ScInTe3 (Cmc2_1) was studied in rVV10, where its volume equals 33.8 Å³ per atom. platinum (Pt) (Fm-3m) (+3% uniaxial deformation along [111]) was studied in DFT (PBEsol) (remark: doubtful), where its resistivity from phonons at 300 K (along c) equals 9.777 μΩ cm and its electron-phonon coupling constant λ equals 0.587. Experimentally, unstrained Pt (Fm-3m) has a resistivity of 10.5 μΩ cm (bulk) and an electron–phonon coupling constant of 0.6 (empirical, from tunnelling, Tc and specific heat). Within PET-MAD-S 1.6+D3(BJ) (machine-learned potential), Cd3Zn3SeTe5 (P3m1) (+1% uniaxial strain along [0001]) (remark: without LO-TO splitting) is found to have a highest zone-center phonon frequency of 219 cm⁻¹. NiAs-type SnCu was studied in r2SCAN meta-GGA, where its resistivity at 300 K equals 5.9 μΩ cm. Within PET-MAD-S 1.6 (machine-learned potential), Ta2PtCu3 (R-3m) (constrained to the Ta2PtAl3 lattice) is found to have a lowest optical phonon at the zone centre (negative if imaginary) of 43.13 cm⁻¹. Within PBEsol+D3(BJ), ordered MgS0.8Te0.2 (R3m) is found to have a volume of 24.2 Å³ per atom. Within HSE06 hybrid DFT, Al6BP7 (R3m) (remark: doubtful: it includes the strain energy of another functional's geometry) is found to have a formation energy of -0.57 eV per atom. Within PET-OMat-S (machine-learned potential), Co7Al (Fm-3m) (+1.5% uniaxial deformation along [001]) is found to have an energy relative to the unstrained cell of 0.952 meV/atom and a uniaxial stress, positive in tension of 1.822 GPa. barium fluorotitanate (BaTiF6) (R-3m) (+2.4% uniaxial deformation along [11-20]) was studied in DFT (PBEsol), where its lowest optical phonon at the zone centre (negative if imaginary) equals 18.72 cm⁻¹, its mean electronic relative permittivity equals 2.672 and its long-wavelength refractive index (mean over directions) equals 1.635. Within PBEsol0, Na4AgCl5 (R-3m) is found to have a lowest optical phonon at the zone centre (negative if imaginary) of 46.72 cm⁻¹. MnFeAl2 (P4/mmm) (-1% biaxial strain in the (100) plane) was studied in DFT (PBEsol), where its net magnetic moment equals 0.61 μB per atom. Experiment gives unstrained MnFeAl2 (alloy, Pm-3m) a saturation moment per atom of 0.4725 μB (5 K, vibrating sample magnetometry). chalcopyrite ZnSnN2 (I-42d) (+1% biaxial strain in the (001) plane, other dimensions held) was studied in HSE06 hybrid DFT, where its lowest optical phonon at the zone centre (negative if imaginary) equals 147.4 cm⁻¹. Within r2SCAN meta-GGA, Zn2PdPt3Si4 (C2) is found to have a density of 9.673 g/cm³, a mean distance to the nearest neighbour of 2.457 Å, a lattice constant a of 8.943 Å, a lattice constant b of 6.851 Å, a lattice constant c of 5.499 Å and a β of the conventional cell of 107.7 °. Within HISS, Rh10SnPb (C2/m) is found to have a volume of 14.5 Å³ per atom. K2PdCl3Br (Amm2) was studied in PET-OMat-S (machine-learned potential), where its highest zone-centre vibration of the computed cell equals 312.1 cm⁻¹. Within r2SCAN meta-GGA, L10 VRh is found to have a density of states within about 0.2 eV of the Fermi level of 1.044 states/eV per atom and a mean Fermi velocity of 4.542 10⁵ m/s. Within PET-OMat-S+D3(BJ) (machine-learned potential), CaAl2Se4 (I422) is found to have a formation energy of -1.18 eV per atom. Ag2CuSbTe4 (I-42m) (-1% uniaxial deformation along [100]) was studied in HSE06 hybrid DFT, where its volume equals 31.5 Å³ per atom. SrPt2ZnCd (I-4m2) was studied in optPBE-vdW, where its volume equals 22.1 Å³ per atom. Within r²SCAN+rVV10, PbTaNbO6 (Cm) is found to have a mean electron effective mass of 1.15 electron masses. Within r2SCAN meta-GGA, strontium disulfide (SrS2) (C2/c) (constrained to the CaS2 lattice) is found to have a mean distance to the nearest neighbour of 2.360 Å and a mean distance from the Sr site to its 8 nearest neighbours of 2.922 Å. Within r2SCAN meta-GGA, Li2CuNi5 (I4/mmm) is found to have a volume of 10.7 Å³ per atom. La2Al2Te (R-3m) was studied in r2SCAN meta-GGA, where its volume equals 29.1 Å³ per atom. BAl3N2As2 (P3m1) was studied in r2SCAN meta-GGA (remark: without LO-TO splitting), where its highest zone-center phonon frequency equals 793 cm⁻¹. TiRh2Zn (Fm-3m) was studied in revTPSS, where its density of states within about 0.2 eV of the Fermi level equals 0.144 states/eV per atom. Within SOGGA11, LaScZn4 (P6/mmm) is found to have a formation energy of -0.38 eV per atom. CaIr2As2 (I4/mmm) was studied in DFT (PBEsol), where its volume equals 18.7 Å³ per atom. PbBeZn2S4 (P3m1) was studied in r2SCAN meta-GGA, where its mean electron effective mass equals 1.03 electron masses. ZrTi2CdIn2 (I4/mmm) (constrained to the ZrTi2ZnIn2 lattice) was studied in PET-OMat-S (machine-learned potential) (remark: without LO-TO splitting), where its highest zone-center phonon frequency equals 254 cm⁻¹. Within DFT (PBEsol), BaAgSi2P3 (P21/m) is found to have a transverse speed of sound in a polycrystal of 2.351 km/s and an elastic Debye temperature of 277.5 K. Rh5Zn (P4/mmm) (biaxially strained by +0.8% in the (001) plane) was studied in rVV10, where its density of states within about 0.2 eV of the Fermi level equals 1.417 states/eV per atom, its energy relative to the unstrained cell equals 1.630 meV/atom and its mean in-plane stress, positive in tension equals 2.141 GPa. InGa3AsSb3 (Cm) (3 GPa) was studied in vdW-DF-cx, where its density of states within about 0.2 eV of the Fermi level equals 0.384 states/eV per atom.